First-principles data

When AgCu<sub>5</sub>Al<sub>2</sub> (space group R-3m, #166) is calculated with rev-vdW-DF2, the volume is 13 Å³ per atom. When hcp Li (space group P6<sub>3</sub>/mmc, #194) ((11-20)-plane biaxial strain: +2.4%) is calculated with GGA-PBEsol, the volume is 21 Å³ per atom. When unstrained Li (P63/mmc) is measured, the volume is 21.34 Å³/atom (78 K, diffraction). When DyCo12Ga (space group Fm-3c) is calculated with GGA-PBE, the volume is 13 Å³ per atom. When nickeline (NiAs) (space group P6<sub>3</sub>/mmc, #194) (at a pressure of 15 GPa) is calculated with MS2, the volume is 13 Å³ per atom. In experiments on NiAs (P63/mmc) at ambient pressure, the volume is 14.07 Å³/atom (diffraction). We ran GGA-PBEsol on ScSb<sub>2</sub>FeO<sub>6</sub> (space group R3m, #160) and found that its volume is 14 Å³ per atom. When TiV<sub>2</sub>NbO<sub>8</sub> (space group Cmmm, #65) (-1% uniaxial strain parallel to [100]) is calculated with CHGNet 0.3.0 (machine-learned potential), the volume is 11 Å³ per atom. When Al<sub>5</sub>PAs<sub>4</sub> (space group R3m, #160) is calculated with GGA-PBE, the volume is 23 Å³ per atom. We ran PET-OMat-S (machine-learned potential) on InGaO<sub>3</sub> (space group I4/mcm, #140) (at a pressure of 7.5 GPa) and found that its volume is 11 Å³ per atom. In experiments on InGaO3 (P63/mmc) at ambient pressure, the volume is 11.42 Å³/atom (diffraction). When InScO<sub>3</sub> (space group P6<sub>3</sub>/mmc, #194) ((0001)-plane biaxial strain: +1.5%) is calculated with MACE-MPA-0 (machine-learned potential), the volume is 13 Å³ per atom. When Hg<sub>2</sub>Zn<sub>2</sub>S<sub>3</sub>Se (space group P3m1, #156) is calculated with r2SCAN meta-GGA, the volume is 24 Å³ per atom. We ran GGA-PBE on InAl<sub>2</sub>Sb<sub>3</sub> (space group P1, #1) (+1.5% uniaxial strain parallel to [001]) (remark: doubtful: it relaxed to a cell whose proportions differ from the given one's by over 8%) and found that its volume is 32 Å³ per atom. When Fe<sub>7</sub>Ru (space group P-6m2, #187) (at a pressure of 16 GPa) is calculated with SCAN, the volume is 10 Å³ per atom. When AlVC<sub>2</sub> (space group P3m1, #156) ((0001)-plane biaxial strain: -2%) is calculated with PET-OMAD-S (machine-learned potential), the volume is 10 Å³ per atom. When tetragonal SrRuO<sub>3</sub> (space group I4/mcm, #140) ((001)-plane biaxial strain: -1.6%) is calculated with GGA-PBE, the volume is 12 Å³ per atom. Experimentally, unstrained SrRuO3 (Pnma) has a volume of 12.08 Å³/atom (diffraction). When Ho2Ni3Ge2 (space group Pmma) is calculated with GGA-PBE, the volume is 17 Å³ per atom. We ran GGA-PBE on Pb2SSe (space group R-3m) and found that its volume is 29 Å³ per atom. We ran PET-MAD-S 1.6 (machine-learned potential) on NbMoCu<sub>6</sub> (space group P-6m2, #187) (at a pressure of 8 GPa) and found that its volume is 12 Å³ per atom. When La<sub>2</sub>Cu<sub>2</sub>Cr<sub>3</sub>O<sub>10</sub> (space group I4/mmm, #139) is calculated with PBE+U, the volume is 11 Å³ per atom. We ran PET-OMat-S (machine-learned potential) on HfZr<sub>4</sub>N<sub>5</sub> (space group R-3m, #166) ((0001)-plane biaxial strain: -2%) and found that its volume is 12 Å³ per atom. When KScHg<sub>2</sub>F<sub>8</sub> (space group Cm, #8) is calculated with PET-MAD-S 1.6 (machine-learned potential), the volume is 21 Å³ per atom. We ran GGA-PBEsol on ThP<sub>2</sub>C (space group R-3m, #166) and found that its volume is 16 Å³ per atom. We ran PET-OMat-S (machine-learned potential) on SrNiOTe (space group Cmcm, #63) (at a pressure of 6 GPa) (remark: doubtful: it relaxed to a cell whose proportions differ from the given one's by over 8%) and found that its volume is 20 Å³ per atom. We ran r2SCAN meta-GGA on LaSi<sub>2</sub> (space group P6/mmm, #191) and found that its volume is 22 Å³ per atom. When fcc Nb is calculated with r2SCAN meta-GGA, the volume is 19 Å³ per atom. Experiment gives Nb (Im-3m) a volume of 18.07 Å³/atom (diffraction). When zinc-blende GaN is calculated with GFN1-xTB (tight binding), the volume is 13 Å³ per atom. Measurements on GaN (P63mc) find a volume of 11.52 Å³/atom (diffraction). When Fe<sub>2</sub>CoPt<sub>5</sub>Ni<sub>2</sub> (space group P4mm, #99) ((100)-plane biaxial strain: -0.5%) is calculated with PET-OMat-S (machine-learned potential), the volume is 14 Å³ per atom. When InGaN<sub>2</sub> (space group Cm, #8) (-1% uniaxial strain parallel to [010]) is calculated with SevenNet-l3i5 (machine-learned potential), the volume is 14 Å³ per atom. We ran GGA-PBEsol on La<sub>2</sub>ScAlO<sub>6</sub> (space group P4/mmm, #123) (at a pressure of 2.5 GPa) and found that its volume is 12 Å³ per atom. When Ge3Si7 (space group R3m) is calculated with PET-OMAD-S (machine-learned potential), the volume is 21 Å³ per atom. We ran PET-OMat-S (machine-learned potential) on CdMgTe<sub>2</sub> (space group P3m1, #156) (at a pressure of 1.5 GPa) and found that its volume is 34 Å³ per atom. When YSc2F9 (space group Cmmm) is calculated with PW91, the volume is 18 Å³ per atom. We ran GGA-PBEsol on SnGe<sub>2</sub>Se<sub>3</sub> (space group P4/mmm, #123) and found that its volume is 23 Å³ per atom.